DFT results

rev-vdW-DF2 gives substitutional Sc on the Ta site (Sc<sub>Ta</sub>) in monoclinic MoW<sub>4</sub>Ta (P2<sub>1</sub>/m, No. 11) (1 of 4 replaced) (remark: doubtful: it includes the strain energy of another functional's geometry) a substitutional energy of 0.81 eV.
PBEsol gives orthorhombic V<sub>2</sub>NiO<sub>6</sub> (Amm2, No. 38) a largest on-site spin moment of 1.493 μB.
r2SCAN predicts that a (11-20)-oriented surface of hexagonal CoIrRu<sub>2</sub> (P-6m2, No. 187) (film thickness 4.0 Å) has a density of states within about 0.2 eV of the Fermi energy of 0.963 states/eV per atom, a spin polarisation near the Fermi level of -3.63 % and a largest on-site spin moment of 2.183 μB.
PET-MAD-S 1.6 (machine-learned potential) predicts that Se substituting for Te in Sr2TeH2 (I4/mmm) (1 in 9) has a substitutional energy of -0.30 eV.
HISS predicts that rocksalt USb has a density of states within about 0.2 eV of the Fermi energy of 0.180 states/eV per atom, a spin polarisation near the Fermi level of 47.54 % and a largest on-site spin moment of 2.693 μB. Experiment gives USb (Fm-3m) an ordered moment of 2.8 μB (for U).
PBEsol gives a (10-11)-oriented surface of rhombohedral Sn<sub>4</sub>CuPd<sub>2</sub> (R-3m, No. 166) (film thickness 7.4 Å) an electron work function of 4.33 eV.
HISS+SOC gives a (001)-oriented surface of orthorhombic Cs<sub>3</sub>H<sub>2</sub>F (Immm, No. 71) (film thickness 6.5 Å) (remark: doubtful: it includes the strain energy of another functional's geometry) a surface energy per unit area of 0.24 J m⁻².
PET-OMat-S (machine-learned potential) gives the (11-20) surface of Fe3Co2Ni (P3m1) (7.3 Å film) (remark: not the ground state) a surface energy per unit area of 2.41 J m⁻².
r2SCAN predicts that trigonal Ga<sub>2</sub>In<sub>2</sub>PAs<sub>3</sub> (P3m1, No. 156) has a lattice parameter along the a axis of 4.111 Å and a lattice constant c of 13.62 Å.
LDA gives the (100) surface of La4Ag3Sn (I4/mmm) (10.8 Å film) an electron work function of 3.26 eV.
PBEsol predicts that orthorhombic ordered In<sub>0.8</sub>Ga<sub>0.2</sub>N (Imm2, No. 44) (remark: without LO-TO splitting) has a highest optical phonon frequency at Γ of 617 cm^-1.
LDA predicts that a neutral Al vacancy (next to 6 Al and 6 Ga) in Ga2Al3 (R-3m) (65-atom cell, Al-rich) (remark: doubtful: it includes the strain energy of another functional's geometry) has a ΔE<sub>f</sub> of 0.35 eV.
PBEsol gives a neutral Ga vacancy (site 1 of 2) in CrGa2AlO6 (R3) (40-atom cell) a net magnetic moment of the simulation cell (spin only) of 9 μB and a largest on-site spin moment of 2.369 μB.
HSE06 predicts that triclinic Ta<sub>2</sub>Bi<sub>4</sub>O<sub>11</sub> (P-1, No. 2) has a theoretical largest energy gap near the Fermi level of 4.114 eV and a theoretical highest occupied to lowest unoccupied eigenvalue gap of 4.114 eV.
HSE06 gives Bi substituting for Sb (site 1 of 5) in Ga5Al2As2Sb5 (P1) (1 in 10) a theoretical largest energy gap near the Fermi level of 0.660 eV and a theoretical highest occupied to lowest unoccupied eigenvalue gap of 0.660 eV.
LDA predicts that substitutional Mn on the vanadium site (Mn<sub>V</sub>) in wolframite-type VInO<sub>4</sub> (1 of 4 replaced) has a substitutional energy of 3.83 eV.